r²SCAN predicts that wurtzite ZnS [P63mc] has a volume of 19.6 Å³/atom. Experimentally, it has a volume of 19.81 Å³/atom (diffraction).

vdW-DF-cx predicts that cubic Gd2O3 has a lattice constant a of 10.758 Å. In experiments on it, a = 10.813 Å.

optB88-vdW gives β-GaS [P63/mmc] an isotropic shear modulus of 21.1 GPa, an isotropic Young's modulus of 52.4 GPa, an isotropic Poisson's ratio of 0.243, an elastic constant C11 of 107 GPa, an elastic constant C12 of 27.9 GPa and an elastic constant C13 of 10.4 GPa. In experiments on it, the C11 is 155 GPa (β, neutron scattering), the C12 is 33.2 GPa (β, single crystal, Brillouin scattering) and the C13 is 14.3 GPa (single crystal).

LDA predicts that tiemannite (HgSe) has an elastic constant C33 of 68.1 GPa, an elastic constant C44 of 23.3 GPa and an elastic constant C66 of 23.3 GPa. In experiments on HgSe (F-43m), the C44 is 22.7 GPa (zinc blende, 292 K, ultrasound).

r2SCAN+D4 gives scheelite-type NaIO4 a volume of 13.7 Å³/atom. Measurements on NaIO4 (I41/a) find a volume of 14.18 Å³/atom (diffraction).

r2SCAN+rVV10 gives scheelite-type PbWO4 [I41/a] a formation energy of -2.11 eV/atom. When it is measured, the formation enthalpy is -1121 kJ/mol, or -1.936 eV/atom (tetragonal).

B3LYP predicts that Mg7Si4O14(OH)2 [C2] has a bulk modulus of 136 GPa. Experimentally, Mg1.75SiH0.5O4 (alloy, wadsleyite, Imma) has a bulk modulus of 153 GPa (single crystal, hydrous; K0' fixed at 4, single-crystal X-ray diffraction).

vdW-DF2 predicts that hcp Co has a volume of 11.7 Å³/atom. Experiment gives it a volume of 11.07 Å³/atom (diffraction).

optB88-vdW predicts that sodium β-alumina (NaAl11O17) has a bulk modulus of 155 GPa. Measurements on it find a bulk modulus of 150 GPa (beta alumina, ceramic, nominal composition).

vdW-DF3-opt2 gives Lu5Ge3 [P63/mcm] a formation energy of -0.80 eV/atom. Experimentally, it has a formation enthalpy of -744.8 kJ/mol, or -0.9649 eV/atom (298.15 K).

B3LYP gives jalpaite Ag3CuS2 a computed band gap of 1.37 eV. Experimentally, it has a band gap of 1.05 eV (jalpaite, 298 K, direct).

r2SCAN0 gives sillenite Bi12SiO20 a lattice constant a of 10.097 Å. Experimentally, Bi12SiO20 (I23) has a = 10.104 Å (sillenite, single crystal).

HSE predicts that brucite Mg(OH)2 [No. 164] (remark: of the electrons alone, at long wavelengths) has a refractive index of 1.55 and a birefringence of 0.00914. Experiment gives Mg(OH)2 (P-3m1) a refractive index of 1.559 (brucite, at 589 nm) and a size of the birefringence of 0.021 (brucite).

G₀W₀@PBE gives 1T-PtS2 [No. 164] (geometry from r2SCAN plus rVV10 nonlocal correlation) a computed least direct gap of 1.32 eV.

PET-MAD (a learned potential that was trained on r2SCAN), at its own relaxed structure and not DFT's predicts that ThO2 [No. 225] has a formation energy of -4.16 eV/atom. Experiment gives ThO2 (Fm-3m) a formation enthalpy of -293 kcal/mol (fluorite, 298 K).

r2SCAN0 predicts that Cs2W3O9(TeO3) [No. 173] has an electronic permittivity of 3.68.

BLYP predicts that tetradymite-type Sb2Te2Se [R-3m] (remark: it relaxed far from the starting structure) has a formation energy of -0.15 eV/atom.

r2SCAN+D4 predicts that orthorhombic MoO3 (remark: the highest of several in any direction) has a LO phonon at Γ of 1064 cm⁻¹.

vdW-DF3-opt2 gives zinc blende CuCl a formation energy of -0.53 eV/atom. In the lab, it shows a formation enthalpy of -137.2 kJ/mol.

r2SCANh predicts that BaDy2CuO5 [Pnma] (remark: 4f moments left out) has a spin moment of Cu of 0.68 μB.

optB88-vdW gives Na3WO4Cl [No. 129] a formation energy of -2.31 eV/atom.

QSGW predicts that Cs2Hg3S4 [No. 72] (geometry from r2SCAN plus rVV10 nonlocal correlation) has a computed band gap of 3.82 eV. When it is measured, the band gap is 2.81 eV (direct).

r2SCANh gives MnP-type IrSi a net magnetic moment of 0.00 μB/atom.

HSE06+D3 predicts that euclase (BeAlSiO4(OH)) has a formation energy of -2.72 eV/atom. Experimentally, it has a formation enthalpy of -2533 kJ/mol (euclase, 298 K).